Calculated properties

- Ba$_2$LaSbO$_6$ [R$\bar{3}$], biaxially strained by +2% in the (0001) plane: r²SCAN (remark: doubtful) orientationally averaged effective hole mass (harmonic average) 6.138 mₑ
- GaAlNSb [R3m]: DFT-LDA (remark: without LO-TO splitting) highest-frequency Γ mode without LO–TO splitting 617 cm⁻¹
- AuAlO$_3$ [C2/c]: GGA-PBE ΔH$_f$ -1.34 eV atom⁻¹
- Hf$_2$TiN$_3$ [C2/m], +3.6% [001] uniaxial strain, lateral dimensions fixed: PET-OMAD-S (machine-learned potential) elastic strain energy 17.72 meV atom⁻¹, axial stress under uniaxial loading (tensile positive) 13.99 GPa
- VWSi$_4$ [C2/m]: r²SCAN ΔH$_f$ -0.35 eV atom⁻¹
- TaS2, sheet, -2% biaxial strain in its plane: GGA-PBE calculated VBM–CBM gap 0.00 eV
- Ti$_3$Ta$_3$Al$_2$C$_4$ [P$\bar{3}$m1], biaxially strained by +2.4% in the (0001) plane: WC density of electronic states g(E) within roughly 0.4 eV on either side of the Fermi level 0.322 states/eV per atom
- Si2GeO6 [C222], -2% biaxial strain in the (010) plane: r²SCAN (remark: doubtful) orientationally averaged effective hole mass (harmonic average) 2.938 mₑ
- ordered Ge$_{0.5}$SiSn$_{0.5}$C [P3m1]: GGA-PBEsol volume 15.3 A^3/atom
- K3NaS2O8 [P-3m1], +2.4% biaxial strain in the (10-10) plane: GGA-PBEsol m$_e$* 0.51 mₑ
- SrPbRu$_2$O$_6$ [I$\bar{4}$2m], biaxially strained by +0.5% in the (110) plane: GGA-PBEsol out-of-plane strain normal to (110) -0.420 %
- TaSi3C2Ge2 [P3m1]: rVV10 density of electronic states g(E) within roughly 0.2 eV on either side of the Fermi level 0.366 states/eV per atom
- ordered In$_{0.5}$Ga$_{0.5}$P$_{0.5}$Sb$_{0.5}$ [P3m1], biaxially strained by -1.2% in the (0001) plane: GGA-PBEsol lowest zone-center optical phonon frequency (negative if imaginary) 40.58 cm⁻¹
- HfTa$_2$C$_3$ [Cmcm]: PET-MAD-S 1.6 (machine-learned potential) volume 11.5 A^3/atom
- Fe$_6$PdSn$_4$ [R$\bar{3}$m]: PET-OMat-S (machine-learned potential) single-crystal elastic constant C44 11.90 GPa
- Sn$_3$HfO$_8$ [Cmmm]: r²SCAN volume 12.2 A^3/atom
- ordered Zr$_{0.8}$Hf$_{0.2}$O$_2$ [R$\bar{3}$m], biaxially strained by -1% in the (0001) plane: GGA-PBEsol cell parameter a 3.542 Å, unit-cell edge length c 44.37 Å, ρ 7.268 g/cm³, average nearest-neighbour interatomic distance 2.178 Å, min. Hf–1NN distance 2.174 Å, maximum first-shell bond length around hafnium 2.195 Å
- TaTiW$_2$ [P2/m]: SevenNet-0 (machine-learned potential) volume 16.6 A^3/atom
- MgIn$_2$HfO$_6$ [P$\bar{3}$m1], ε_[11$\bar{2}$0] = +0.75%, uniaxial: r²SCAN (remark: without LO-TO splitting) highest-frequency Γ mode without LO–TO splitting 686 cm⁻¹
- Cs$_2$CuBiBr$_6$ [P4/mmm]: PET-OMAD-S (machine-learned potential) volume 33.7 A^3/atom
- monoclinic InGaO$_3$: GGA-PBEsol volume 12.4 A^3/atom [observed: InGaO3 (P63/mmc): volume 11.42 Å³/atom (diffraction)]
- Ga3NSe3 [P-62m]: vdW-DF-cx orientationally averaged effective hole mass (harmonic average) 1.644 mₑ
- SrAl$_2$HfO$_6$ [I$\bar{4}$2m], lattice fixed to that of BaAl$_2$HfO$_6$: HSE06@PBE calculated VBM–CBM gap 5.05 eV
- 4H-SiC [P63mc], +1% biaxial strain in the (11-20) plane: MACE-MPA-0 (machine-learned potential) volume 10.7 A^3/atom [observed: unstrained SiC (R3m): volume 10.35 Å³/atom (diffraction)]
- ordered W$_{0.5}$Mo$_{0.5}$N [P3m1], biaxially strained by +1% in the (0001) plane: PET-OMat-S (machine-learned potential) elastic strain energy 4.606 meV atom⁻¹, mean biaxial stress (tension positive) 7.119 GPa
- Y$_3$TaO$_7$ [Cmcm], biaxially strained by +1% in the (001) plane: GGA-PBE volume 13.6 A^3/atom [observed: unstrained Y3TaO7 (C2221): volume 13.17 Å³/atom (diffraction)]
- ordered AlTe$_{0.25}$Se$_{0.5}$S$_{0.25}$ [P3m1]: PBE+D3(BJ) ρ 3.515 g/cm³, average nearest-neighbour interatomic distance 2.471 Å, cell parameter a 3.770 Å, unit-cell edge length c 16.33 Å, average distance from the Al site to its 4 nearest neighbors 2.498 Å
- MgSnPbBr$_6$ [P312], at p = 8 GPa: GGA-PBEsol volume 26.3 A^3/atom
- TiTa$_2$NbC$_4$ [Cmmm], biaxially strained by +1.6% in the (001) plane: MACE-MPA-0 (machine-learned potential) elastic strain energy 11.35 meV atom⁻¹, mean biaxial stress (tension positive) 10.10 GPa
- HfMoO$_5$ [Pm], biaxially strained by -1.5% in the (001) plane: PET-OMat-S+D3(BJ) (machine-learned potential) volume 13.3 A^3/atom
- SnCO$_4$ [P321]: MACE-MPA-0 (machine-learned potential) ΔH$_f$ -0.87 eV atom⁻¹
- zinc-blende BeS [F$\bar{4}$3m]: GGA-PBEsol cell parameter a 4.840 Å, ρ 2.406 g/cm³, average nearest-neighbour interatomic distance 2.096 Å [observed: a = 4.86 Å (sphalerite, powder), density 2.36 g/cm³ (cubic, 298 K)]